Simulation summary

According to BLYP, a neutral vacancy on the Ge sublattice (V_Ge) in Y4GeSnSe2 (I-4m2, No. 119) (32-atom simulation cell) has a density of states within about 0.4 eV of the Fermi energy of 0.312 states/eV per atom. At the r2SCAN level, Mg3InLa2PtLi (Cm) shows an average volume per atom of 24.4 Å^3/atom. According to r2SCAN, Y2ZnGa3 (P3m1, No. 156) has a formation energy from the elements of -0.70 eV/atom. At the r2SCAN level, the (100) surface of NiAuSn2 (Pmmn) (7.7 Å film) shows a workfunction of 4.46 eV. At the PBEsol level, Lu2Te3 (R-3) shows an average volume per atom of 32.3 Å^3/atom. According to MACE-MPA-0 (machine-learned potential), a Mo dopant on a Hf site (Mo_Hf) (site 1 of 3) in Hf5C4N (C2/m, No. 12) (site fraction 1/15) has a substitution energy of 2.67 eV. At the HSE06 level, HfGeO4 (P-42_1m, No. 113) shows a theoretical energy gap of 4.42 eV. According to MACE-MPA-0 (machine-learned potential), a Cd dopant on a Tl site (Cd_Tl) in Tl2ReCl6 (Fm-3m, No. 225) (site fraction 1/8) (remark: not the ground state; doubtful: the cell's symmetry or starting geometry may have kept it from a lower structure) has a substitution energy of 1.69 eV. At the MACE-MPA-0 (machine-learned potential) level, Re4CrSi3 (I4/mcm, No. 140) shows a formation energy from the elements of -0.23 eV/atom. According to PBEsol, a (110) thin film of Ti2NbRu3 (~9 Å slab cut parallel to {110} of the cubic parent structure, with Co occupying the outermost Ru sites) has a mean NN distance of 2.505 Å, a thickness excluding van der Waals radii of 6.556 Å and a distance from a substituent to the closest unsubstituted atom of the slab of 2.363 Å. According to LDA, BaMn2PAs (I4mm, No. 107) (remark: doubtful: the cells may be in different spin or electronic states, so their differences needn't come from the stated change) has a density of states within about 0.4 eV of the Fermi energy of 0.771 states/eV per atom. At the GAM level, a neutral vacancy on the S sublattice (V_S) in NaFeS2O8 (C2/m, No. 12) (36-atom simulation cell) (remark: not the ground state) shows a cell spin magnetic moment of 13 Bohr magnetons and a max. atomic spin moment ms of 4.023 Bohr magnetons. At the optPBE-vdW level, a neutral Se antisite on the S site (Se_S) (next to 1 Hf and 2 Pt) in HfPt3S2Se6 (Cm, No. 8) (vs. pure elements, 24 atoms/cell) (remark: doubtful: it includes the strain energy of another functional's geometry) shows a defect formation enthalpy ΔHf of 0.38 eV. According to HSE06, GaNbO4 (C2/m, No. 12) has a unit-cell edge length a of 12.48 Å, a b of 3.784 Å, a unit-cell parameter c of 6.606 Å and an angle between the a and c axes of the conventional cell of 107.9 deg. In experiments on it, a = 12.66, b = 3.792, c = 6.615 Å (diffraction, on the paper's own axes). At the PET-OMat-S+D3(BJ) (machine-learned potential) level, a Bi dopant on a Sr site (Bi_Sr) in BaSr2Sc2O6 (I4/mmm, No. 139) (site fraction 1/6) shows a substitution energy of 4.79 eV. According to AM05, an Ir dopant on a Sr site (Ir_Sr) in cubic perovskite SrTiO3 (site fraction 1/8) (remark: doubtful: it includes the strain energy of another functional's geometry) has a substitution energy of 11.86 eV. According to HISS, B2 NiMn (Pm-3m) has a density of states within about 0.4 eV of the Fermi energy of 0.121 states/eV per atom, a DOS spin polarization near EF of 99.71 % and a max. atomic spin moment ms of 4.144 Bohr magnetons. At the PBEsol level, BaAuZn2Ga (I4mm, No. 107) shows a density of states within about 0.4 eV of the Fermi energy of 0.492 states/eV per atom. At the WC level, the (110) surface of Pt4NiAu (P4/mmm) (7.8 Å film) shows a magnetic moment per atom of 0.24 μB per atom. According to LDA, YFeF6 (100) (C2/m, No. 12) (thickness t = 5.2 Å) has an electron affinity (EA) of 7.34 eV. According to r2SCAN, a Ge dopant on a Sn site (Ge_Sn) in Sr2Pt4Ga3Sn (P-4m2, No. 115) (site fraction 1/4) has a unit-cell edge length a of 4.474 Å, a unit-cell parameter c of 10.19 Å, an average bond length at the dopant site (4 nearest neighbors) of 2.520 Å and a relative change in volume per atom of -0.992 %. According to PBEsol, a H dopant on an O site (H_O) in Ba2ZrRuO6 (I4/mmm, No. 139) (site fraction 1/18) has a density of states within about 0.4 eV of the Fermi energy of 0.316 states/eV per atom, a DOS spin polarization near EF of -54.54 %, a cell spin magnetic moment of 4.998 Bohr magnetons and a max. atomic spin moment ms of 1.097 Bohr magnetons. At the HSE06 level, Ti3Pd4Sb4 (I-42m) shows a theoretical energy gap of 0.99 eV. According to PBEsol, Hf3SiO8 (Immm, No. 71) has a harmonic mean of the directional hole effective masses of 1.712 m₀, a Voigt–Reuss–Hill shear modulus of 108.0 GPa, an E_VRH of 280.7 GPa, a Voigt-Reuss-Hill Poisson ratio ν_VRH of 0.299, a longitudinal wave velocity of the polycrystalline aggregate of 6.632 km/s and an isotropic aggregate VS of 3.551 km/s. According to r2SCAN, the (10-10) surface of In5Bi (R32) (9.9 Å film) (remark: doubtful: the cells may differ in a second way, such as a distortion that only some of them made, so their differences needn't come from the stated change) has a workfunction of 3.94 eV. According to r2SCAN, a neutral Cu antisite on the Co site (Cu_Co) (site 2 of 2) in Co2NiCu5 (Pmm2, No. 25) (32-atom simulation cell) has a mean outward relaxation of the nearest neighbours around the defect of 0.012 Å and a maximum displacement of a host atom from its unrelaxed position of 0.040 Å. According to mBEEF, In substituting for Ga in LaAuGa2 (R-3m) (1 in 16) has a density of states within about 0.4 eV of the Fermi energy of 0.446 states/eV per atom. At the PBEsol level, the (111) surface of Li2PtH6 (Fm-3m) (7.6 Å film) shows a surface energy γ of 0.19 J m-2. According to HSE06, SnGeSe2 (P2_1/c, No. 14) has a theoretical minimum direct energy gap of 1.634 eV. According to BLYP, Sn substituting for Ga in YPd5Ga (P4/mmm) (1 in 4) has a density of states within about 0.4 eV of the Fermi energy of 0.335 states/eV per atom. According to PET-MAD-S 1.6 (machine-learned potential), Ca5Ag (C2/m, No. 12) has a Voigt–Reuss–Hill shear modulus of 13.11 GPa, an E_VRH of 33.11 GPa, a Voigt-Reuss-Hill Poisson ratio ν_VRH of 0.263, a longitudinal wave velocity of the polycrystalline aggregate of 4.198 km/s, an isotropic aggregate VS of 2.382 km/s and a θD^el of 236.8 K. At the r²SCAN+SOC level, an As dopant on a Si site (As_Si) (site 1 of 3) in NbTi5Si6 (Immm, No. 71) (site fraction 1/12) shows a density of states within about 0.4 eV of the Fermi energy of 0.547 states/eV per atom.